Compound; Space group; Functional; Mean atomic volume [Å³/atom]; measured
Sn2CoNi9; P4/mmm, #123; PBEsol; 11.8; -
C8H7BrO2Ru; P-1; HSE06+D3(BJ); 12.1; volume 12.71 Å³/atom (298 K, diffraction)